Computed values

We ran PET-OMat-S (machine-learned potential) on HfWN2 (space group P-6) and found that its Voigt–Reuss–Hill shear modulus is 150.1 GPa, its Young's modulus (Voigt–Reuss–Hill average) is 382.6 GPa, its stiffness matrix element C11 is 455.4 GPa, its stiffness matrix element C12 is 218.7 GPa, its stiffness matrix element C13 is 152.9 GPa and its stiffness matrix element C33 is 585.9 GPa.
We ran PBEsol on As at the Se position (next to 3 Hf) in a sheet of Hf3VSe8 (As doping level: 12.5%) (remark: doubtful) and found that its change in the in-plane area per atom is -0.839 %.
When the (110) face of Ta (tantalum) (space group Im-3m) (film 16.4 angstroms in thickness) is calculated with PBE, the DOS within ~0.2 eV of EF is 1.316 states/eV per atom.
We ran PBE on the (010) surface of TiSi (space group Cmmm) (8.4 Å film) and found that its vacuum work function is 3.6 eV.
When the (110) face of MnCo3 (space group Pmmm) (film 8.1 angstroms in thickness) is calculated with r2SCAN, the total magnetic moment per atom is 2.3 Bohr magnetons per atom.
When PtSeTe (space group Cm) is calculated with PBEsol, the minimum nearest-neighbour distance is 2.540 angstrom.
We ran PBE on MgCuAs (space group P4/nmm) and found that its V/N is 17 Å^3/atom. Measurements on MgCuAs (P4/nmm) find a volume of 16.31 Å³/atom (diffraction).
We ran r2SCAN on ordered Zn0.5Cd0.5Te (space group P-4m2) (remark: doubtful: it includes the strain energy of another functional's geometry) and found that its ZnTe–CdTe mixing energy (F-43m endmembers as reference) is 12.55 meV atom⁻¹.
When LiO4Cl (space group Cmcm) is calculated with PBE, the highest Gamma-point phonon wavenumber of the calculated cell is 1078 cm^-1.
When the (100) face of ZnSiO3 (zinc metasilicate) (space group C2/m) (film 17.6 angstroms in thickness) is calculated with r2SCAN, the E_vac − E_VBM is 6.5 eV.
When the (110) face of NiO (nickel oxide) (space group Fm-3m) (film 7.3 angstroms in thickness) is calculated with PBEsol (remark: doubtful: the cells may be in different spin or electronic states, so their differences needn't come from the stated change), the DOS within ~0.2 eV of EF is 0.801 states/eV per atom, the spin polarization P close to the Fermi level is -21.10 % and the largest local spin magnetic moment μ_spin is 1.048 μB.
We ran PBE on ordered AlAs0.75Sb0.25 (space group R3m) and found that its V/N is 25 Å^3/atom.
When a two-dimensional crystal of ordered Mg0.5Cd0.5Cl2 is calculated with HSE03, the E_vac − E_CBM is 3.1 eV.
When the (100) surface of YB4 (space group P4/mbm) (3.5 Å film) is calculated with PBE, the average nearest-neighbor distance is 1.820 angstrom, the z_max − z_min of the slab's atomic positions is 2.418 angstrom and the minimum nearest-neighbour distance is 1.534 angstrom.
We ran PBE+D3(BJ) on P at the Se position (site 1 of 2) in 3R-molybdenum diselenide (1-in-24 doping, with -0.75% equibiaxial strain parallel to (0001)) and found that its energy of substitution is 1.2 eV.
We ran RPBE on neutral N at an interstitial site in ordered Hf0.5Zr0.5H2 (space group C2/m) (24-atom simulation cell, with respect to the elemental phases) (remark: doubtful: it includes the strain energy of another functional's geometry) and found that its formation enthalpy is 0.3 eV.
When a neutral missing Ti atom (site 1 of 3) in Ti3NbC2 (space group Imm2) (24-atom supercell) is calculated with PBEsol, the DOS within ~0.4 eV of EF is 0.595 states/eV per atom.
We ran PBE on Ga substituting for Cd in Mg2CdZn3O6 (space group P3m1) (1 in 4) (remark: doubtful) and found that its energy of substitution is -0.1 eV.
We ran PET-OMat-S (machine-learned potential) on Ag3PtAu2 (space group C2) and found that its V/N is 17 Å^3/atom.
We ran PBE on the (100) face of rutile vanadium dioxide (film 6.8 angstroms in thickness) (remark: doubtful: it includes the strain energy of another functional's geometry) and found that its surface energy γ is 0.5 J m-2.
When ZnCdGeSiO6 (space group R3) is calculated with rSCAN, the electron band mass is 0.26 mₑ.
We ran PBE on a (111) film of Pt (about 12 Å thick, with Ni for the outermost Pt) and found that its DOS within ~0.2 eV of EF is 1.887 states/eV per atom, its spin polarization P close to the Fermi level is -52.36 % and its largest local spin magnetic moment μ_spin is 0.872 μB.
When the (010) face of Si2GeN4 (space group P21/m) (film 4.4 angstroms in thickness) is calculated with PBEsol, the E_vac − E_CBM is 5.2 eV.
We ran PBEsol on the (001) face of fcc indium (film 7.0 angstroms in thickness) and found that its average nearest-neighbor distance is 3.265 angstrom, its z_max − z_min of the slab's atomic positions is 4.575 angstrom and its minimum nearest-neighbour distance is 3.265 angstrom.